{"compound": "Hf4 S6 Se4 Ti1", "space_group": "P3m1, trigonal", "system": "-0.5% uniaxial strain along [1-100]", "method": "rVV10", "energy relative to the unstrained cell [meV/atom]": 0.182, "uniaxial stress, positive in tension [GPa]": -0.629}
{"compound": "Pb4SnSSe4", "space_group": "R3m", "method": "rVV10", "remark": "doubtful: it includes the strain energy of another functional's geometry", "formation energy [eV/atom]": -0.56}
{"compound": "I4 In1 Li2 Na1", "space_group": "P2/m, monoclinic", "method": "r²SCAN", "mean electron effective mass [m_e]": 0.40}
{"compound": "Sc4S", "space_group": "R-3m", "system": "at 1 GPa", "method": "GGA-PBEsol", "volume [Å³/atom]": 21.5}
{"compound": "Al4 Fe6 Hf1 Mn1", "space_group": "C2/m, monoclinic", "method": "optB86b-vdW+SOC", "net magnetic moment [μB/atom]": 0.32}
{"compound": "Ag2 B1 Ga1 Se4", "space_group": "I-4, tetragonal", "method": "r²SCAN", "computed smallest direct gap [eV]": 1.371}
{"compound": "ordered Sr0.75Ca0.25S", "space_group": "Cmmm, orthorhombic", "method": "r²SCAN", "formation energy [eV/atom]": -2.45}
{"compound": "Ba1 Ca1 Ge4 S10", "space_group": "P1, triclinic", "method": "r²SCAN", "lowest optical phonon at the zone centre (negative if imaginary) [cm⁻¹]": 49.68}
{"compound": "Al1 B2 N2 P1", "space_group": "I-4m2, tetragonal", "method": "mBJ", "mean electron effective mass [m_e]": 0.41}
{"compound": "CsKHgF6", "space_group": "P3m1", "method": "LDA", "volume [Å³/atom]": 15.4}
{"compound": "O6 Pd1 Pt2 Sr1", "space_group": "Cmmm, orthorhombic", "system": "+4.5% biaxial strain in the (100) plane", "method": "SCAN", "density of states within about 0.2 eV of the Fermi level [states/eV per atom]": 0.215}
{"compound": "Hg1 Se2 Te3 Zn4", "space_group": "R3m, rhombohedral", "system": "+1.2% uniaxial strain along [11-20]", "method": "HSE", "computed smallest direct gap [eV]": 0.619}
{"compound": "Cr3 Fe1 Mo2", "space_group": "R-3m, rhombohedral", "system": "+3% uniaxial strain along [11-20], other dimensions held", "method": "GGA-PBEsol", "computed band gap [eV]": 0.00}
{"compound": "Au1 Sb1 Sn1", "space_group": "P3m1, trigonal", "method": "HSE12s", "density of states within about 0.2 eV of the Fermi level [states/eV per atom]": 0.386, "mean Fermi velocity [10⁵ m/s]": 12.50}
{"compound": "Mg1 P3 Sb1 Sn2 Zn1", "space_group": "P1, triclinic", "method": "HSE", "density [g/cm³]": 4.347, "mean distance to the nearest neighbour [Å]": 2.490, "lattice constant a [Å]": 5.904, "lattice constant b [Å]": 5.964, "lattice constant c [Å]": 7.176, "mean distance from Zn to its 4 nearest neighbours [Å]": 2.484}
{"compound": "Cu1 Pd2 V1", "space_group": "P4/mmm, tetragonal", "method": "r²SCAN", "density of states within about 0.4 eV of the Fermi level [states/eV per atom]": 0.827, "highest zone-centre vibration of the computed cell [cm⁻¹]": 259.9}
{"compound": "CdHgZn2Te4", "space_group": "I-4", "method": "r2SCAN+D3(BJ)", "mean electron effective mass [m_e]": 0.08}
{"compound": "Br2 K1 Li4 N1", "space_group": "R-3m, rhombohedral", "method": "GGA-PBEsol", "elastic constant C13 [GPa]": 16.54, "elastic constant C33 [GPa]": 64.99, "elastic constant C44 [GPa]": 22.88, "Poisson's ratio (Hill average)": 0.265, "longitudinal speed of sound in a polycrystal [km/s]": 4.375, "transverse speed of sound in a polycrystal [km/s]": 2.475}
{"compound": "orthorhombic OsB2", "space_group": "Pmmn, orthorhombic", "method": "HSEsol", "computed band gap [eV]": 0.00, "measured": "band gap = 0 eV (orthorhombic, metallic, no gap)"}
{"compound": "Cs2CdGeCl6", "space_group": "Fm-3m", "method": "vdW-DF3-opt2", "remark": "without LO-TO splitting", "highest zone-center phonon frequency [cm-1]": 270}
{"compound": "As3 Ga1 In2", "space_group": "P3m1, trigonal", "method": "r²SCAN", "remark": "without LO-TO splitting", "highest zone-center phonon frequency [cm-1]": 251}
{"compound": "LaSc2Ga3", "space_group": "P4/mmm", "system": "-1.6% biaxial strain in the (001) plane", "method": "HISS", "density of states within about 0.2 eV of the Fermi level [states/eV per atom]": 0.346, "energy relative to the unstrained cell [meV/atom]": 4.012, "mean in-plane stress, positive in tension [GPa]": -1.908}
{"compound": "F6 Li1 Tl1 Zr1", "space_group": "P312, trigonal", "method": "r²SCAN", "density [g/cm³]": 4.506, "mean distance to the nearest neighbour [Å]": 2.108, "lattice constant a [Å]": 5.414, "lattice constant c [Å]": 6.047, "mean distance from the Zr site to its 6 nearest neighbours [Å]": 2.017}
{"compound": "Ag3AuS2", "space_group": "R32", "method": "HLE16", "hole mass (harmonic mean over directions) [m_e]": 1.243}
{"compound": "Cs2 Pt1", "space_group": "Fm-3m, cubic", "method": "LDA", "volume [Å³/atom]": 38.6}
{"compound": "Cs2LiRhCl6", "space_group": "P-3m1", "method": "r²SCAN", "computed band gap [eV]": 2.11}
{"compound": "lithium niobate-type ZnGeO3", "method": "PET-OMAD-S (machine-learned potential)", "volume [Å³/atom]": 9.5}
{"compound": "Mo1 Nb5", "space_group": "Cmmm, orthorhombic", "system": "-1.2% uniaxial strain along [010]", "method": "r2SCAN+SOC", "volume [Å³/atom]": 17.6}
{"compound": "SrO3", "space_group": "Aea2", "system": "+3% shear strain between [100] and [010]", "method": "BLYP", "computed band gap [eV]": 2.39}
{"compound": "Pt3 Rh1", "space_group": "Pm-3m, cubic", "system": "at 2 GPa", "method": "WC", "remark": "doubtful", "mean Fermi velocity [10⁵ m/s]": 3.159}
{"compound": "N8 Si3 Zr3", "space_group": "R-3m, rhombohedral", "method": "PET-OMat-S (machine-learned potential)", "formation energy [eV/atom]": -1.00}
{"compound": "Al1 Ir2 Nb1", "space_group": "Fm-3m, cubic", "method": "GGA-PBEsol", "remark": "without LO-TO splitting", "highest zone-center phonon frequency [cm-1]": 274}